First-principles data

In the lab, ZnTe (F-43m) shows a volume of 28.22 Å³/atom (diffraction). When ZnTe is calculated with GGA-PBE, the volume per atom is 29.5 A^3/atom.
We ran GGA-PBE on SnSi2Ge3 (Imm2, orthorhombic) (-1.2% biaxial strain in the (001) plane) and found that its volume per atom is 24.0 A^3/atom.